Calculated properties

PBE gives In2GaN3 in P-3m1 a computed Eg of 0.24 eV.
PBE predicts that aluminium (Al) (P = 3 GPa) has a density of electronic states g(E) within roughly 0.2 eV on either side of the Fermi level of 0.385 states/eV per atom, a Fermi-surface average of vF of 14.89 10⁵ m/s, a ħω_p (directional average) of 12.44 eV and a direction-averaged ρλ of 5.002 10⁻¹⁶ Ω m². Experimentally, Al (Fm-3m) at ambient pressure has a plasma energy of 12.5 eV (298 K, intraband Drude strength, optical) and a product of resistivity and mean free path of 7.6 10⁻¹⁶ Ω m² (single crystal, by Fuchs' model, residual resistivity against thickness).
PBEsol gives tetragonal PbTiO3 in P4mm a cell volume per atom of 12.7 Å³ per atom. In the lab, it shows a volume of 12.67 Å³/atom (158 K, diffraction).
PET-OMAD-S (machine-learned potential) predicts that calcite-type cadmium(II) carbonate has a VRH shear modulus G of 35.62 GPa, an E_VRH of 95.54 GPa, an elastic stiffness c11 of 186.0 GPa, an elastic stiffness c12 of 97.02 GPa, an elastic stiffness c13 of 75.87 GPa and an elastic stiffness c33 of 98.83 GPa.